Computed values

1. rutile IrO2: PBEsol volume 10.5 Å³ per atom; vs experiment: volume = 10.68 Å³/atom (diffraction)
2. BaMg2AuZn (space group #107): r²SCAN volume 25.5 Å³ per atom
3. orthorhombic perovskite CaCrO3: MACE-MPA-0 (machine-learned potential) (remark: not the ground state) volume 11.1 Å³ per atom
4. Cd5ZnS4Te2 (space group Pmm2): vdW-DF volume 29.1 Å³ per atom
5. MgBe3Po4 (space group #215): HSE06 volume 27.7 Å³ per atom
6. Sc4Pt3Ga (space group #166): PBEsol volume 17.6 Å³ per atom
7. SnO2 (space group Pnma): r²SCAN volume 13.7 Å³ per atom; vs experiment: SnO2 (P42/mnm): volume = 11.91 Å³/atom (diffraction)
8. Cd4HgS4Te (space group #8): PBEsol volume 26.4 Å³ per atom
9. Au5Zn2 (space group C2/c): PBEsol volume 16.1 Å³ per atom
10. AlSiTe (space group #12): r2SCAN+rVV10 volume 27.2 Å³ per atom
11. Ta3V3FeIr (space group #146): BEEF-vdW volume 15.1 Å³ per atom
12. RbTlIn2Cl4 (space group #10): optB88-vdW volume 33.8 Å³ per atom
13. CsNa2Bi (space group #225): SevenNet-l3i5 (machine-learned potential) volume 35.0 Å³ per atom
14. SrAs3 (space group #12): r²SCAN volume 25.5 Å³ per atom
15. ordered Ta0.75Nb0.25S2 (space group #44): rev-vdW-DF2 volume 19.0 Å³ per atom
16. Hf2TaSi2 (space group #127): PET-OMat-S (machine-learned potential) volume 17.3 Å³ per atom
17. Ti6CuAlGa (space group #174): r²SCAN volume 16.2 Å³ per atom
18. Na4AlGaF10 (space group #12): r²SCAN volume 12.4 Å³ per atom
19. Nb3Ru (space group #71): PBEsol volume 16.4 Å³ per atom
20. Bi2S2Se (space group #166): rVV10 volume 27.9 Å³ per atom
21. Pd2AuAg2In2 (space group #12): r²SCAN volume 17.8 Å³ per atom
22. Nb3Cr (space group #12): vdW-DF2 volume 17.5 Å³ per atom
23. BaTl2MoWO8 (space group #160): SevenNet-0 (machine-learned potential) volume 19.6 Å³ per atom
24. ordered Hf0.8Zr0.2C (space group #87): PBEsol volume 12.3 Å³ per atom